Computed values

## La2MoO6 (C2/c)
DFT (PBE) results
formation energy: -2.89 eV/atom

## Tl2HgSiS4 (I-42m)
r2SCAN+rVV10 results
formation energy: -0.56 eV/atom

## Nb3Si2 (P4/mbm)
r2SCAN meta-GGA results
formation energy: -0.70 eV/atom

## CsAgZrSe3 (Cmcm)
r2SCAN+rVV10 results
formation energy: -1.26 eV/atom

## ilmenite lithium metaniobate
HSE06 hybrid DFT results
formation energy: -2.63 eV/atom
measured: LiNbO3 (rhombohedral, R3c): formation enthalpy -1342 kJ/mol (powder, 298 K, oxide melt solution calorimetry with thermochemical cycle)

## lithium osmate (LiOsO3) (Pnnm)
r2SCAN meta-GGA results
formation energy: -1.49 eV/atom

## Ti7S12 (P-1)
r2SCAN meta-GGA results
formation energy: -1.57 eV/atom

## olivine lithium manganese(II) phosphate
r2SCAN+U results
formation energy: -2.53 eV/atom

## Mg4V2O9 (P-1), no spin
r2SCAN meta-GGA results
formation energy: -2.67 eV/atom

## CoGeF8 (Imm2)
r2SCAN meta-GGA results
formation energy: -2.13 eV/atom

## aluminium antimonate (AlSbO4) (I41md)
r2SCAN meta-GGA results
formation energy: -2.31 eV/atom

## SrFe3O5 (Cmcm)
r2SCAN+U results
formation energy: -1.98 eV/atom

## Li2Cu5S5 (P3m1)
r2SCAN meta-GGA results
formation energy: -0.54 eV/atom

## VReCl6 (R3)
r2SCAN+rVV10 results
formation energy: -1.28 eV/atom

## RbSr2InBr6 (Pmn21)
r2SCAN+rVV10 results
formation energy: -1.97 eV/atom

## Li2ZnB2O5 (Pna21)
HSE06 hybrid DFT results
formation energy: -2.24 eV/atom

## Ce3Sc2Zr2Cu3 (P4/mmm)
DFT (PBE) results
formation energy: -0.13 eV/atom

## SiHCl3 (Pnma)
r2SCAN+D4 results
formation energy: -1.13 eV/atom

## KYBe4N4 (I4/mcm)
r2SCAN+rVV10 results
formation energy: -1.25 eV/atom

## Na3Nb3O6(BO3)2 (Cc)
r2SCAN meta-GGA results
formation energy: -2.69 eV/atom

## Ca4Mn2As2Te3 (P-3m1)
r2SCAN meta-GGA results
formation energy: -1.45 eV/atom

## Al(OH)F2 (I41/amd)
r2SCAN meta-GGA results
formation energy: -2.93 eV/atom

## Ba3Nb4O12 (Im-3m)
r2SCAN meta-GGA results
formation energy: -3.11 eV/atom

## Na2CoFe2O5 (P21)
r2SCAN meta-GGA results
formation energy: -1.63 eV/atom

## Ca3Bi6Te2Cl8 (C2/m)
r2SCAN+rVV10 results
formation energy: -1.51 eV/atom

## Sr2LuTaN4 (P2/m)
HSE06 hybrid DFT results
formation energy: -1.19 eV/atom

## Rb2Ga4O7 (P-1)
r2SCAN meta-GGA results
formation energy: -1.99 eV/atom

## KAlTiO4 (P63)
r2SCAN meta-GGA results
formation energy: -3.06 eV/atom

## Li3Ti3Cl14 (P1)
r2SCAN+rVV10 results
formation energy: -1.95 eV/atom

## H3SiAsO6 (P1)
r2SCAN+rVV10 results
formation energy: -1.64 eV/atom

## KYZrS4 (Pmma)
r2SCAN+rVV10 results
formation energy: -2.00 eV/atom

## Ag2BaSnS4 (I222)
DFT (PBE) results
formation energy: -0.78 eV/atom